Computed values

In2Zn2S2Se3 (P-3m1, no. 164)
functional: LDA
stiffness matrix element C33: 90.47 GPa
stiffness matrix element C44: 15.79 GPa
ν_VRH: 0.317

CaB4O7 (Cmcm, no. 63), +1.2% biaxial strain in the (001) plane
functional: r2SCAN
conduction-band effective mass: 0.79 m0

BiGd4SbN4 (P4/mmm, no. 123), on the lattice of Gd4BiSbO4
functional: BEEF-vdW
total magnetic moment per atom: 2.5 μB/atom

ordered Bi2Te1.5S1.5 (Cm, no. 8)
functional: rev-vdW-DF2
volumetric mass density: 7.078 g/cm3
mean nearest-neighbour distance: 2.806 Å
cell length a: 14.41 Å
cell parameter along the b axis: 4.192 Å
length of lattice vector c: 10.28 Å
lattice angle β of the conventional cell: 96.68 degrees

CaLaCo4Ge4 (P4/mmm)
functional: rev-vdW-DF2
electronic DOS in a window of about ±0.2 eV centered on the Fermi energy: 0.713 states/eV per atom

tetragonal BiOBr
functional: rev-vdW-DF2
mh* (harmonic average over directions): 1.065 m0
median optical transition energy: 5.130 eV

PtRu4Nb3 (I4/mmm, no. 139)
functional: r2SCAN
remark: doubtful: it includes the strain energy of another functional's geometry
formation enthalpy: -0.3 eV per atom

ordered Mg0.5Zn0.5S (P-4m2, no. 115)
functional: vdW-DF3-opt2
computed min. direct gap: 2.486 eV

Ba2Cu4Sn3Bi (P-4m2), +2% biaxial strain in the (100) plane
functional: HSE06
V/N: 25 Å³/atom

Ru2La3Si3 (C2/m, no. 12)
functional: r2SCAN
volumetric mass density: 6.259 g/cm3
mean nearest-neighbour distance: 2.673 Å
cell length a: 16.25 Å
cell parameter along the b axis: 4.408 Å
length of lattice vector c: 5.315 Å
lattice angle β of the conventional cell: 101.5 degrees

TaSi6C3Ge4 (R3m, no. 160)
functional: PET-MAD-S 1.6 (machine-learned potential)
lowest zone-centre optic mode frequency (negative when imaginary): 41.93 cm⁻¹

InCuSe2 (R-3m, no. 166)
functional: r2SCAN
cell length a: 3.869 Å
length of lattice vector c: 18.74 Å
volumetric mass density: 6.895 g/cm3
mean nearest-neighbour distance: 2.691 Å
minimum distance from In to its nearest neighbors: 2.800 Å
longest In bond length in the first coordination shell: 2.800 Å
measured: InCuSe2 (chalcopyrite, I-42d): density = 5.77 g/cm³

wurtzite CdO (P63mc), started as Cmc21
functional: HSE06
V/N: 17 Å³/atom
measured: CdO (Fm-3m): volume = 12.95 Å³/atom (diffraction)

Tl6YLu (P4/mmm, no. 123)
functional: MACE-MPA-0 (machine-learned potential)
V/N: 27 Å³/atom

BaYbCu2Se2F2 (P4mm), on the lattice of BaEuCu2Se2F2
functional: PBEsol
remark: doubtful: the pseudopotential, basis or grid may have caused an error
E_onset (α = 10 μm⁻¹): 2.677 eV

NiRuCoSi6 (P3m1, no. 156)
functional: r2SCAN
formation enthalpy: -0.4 eV per atom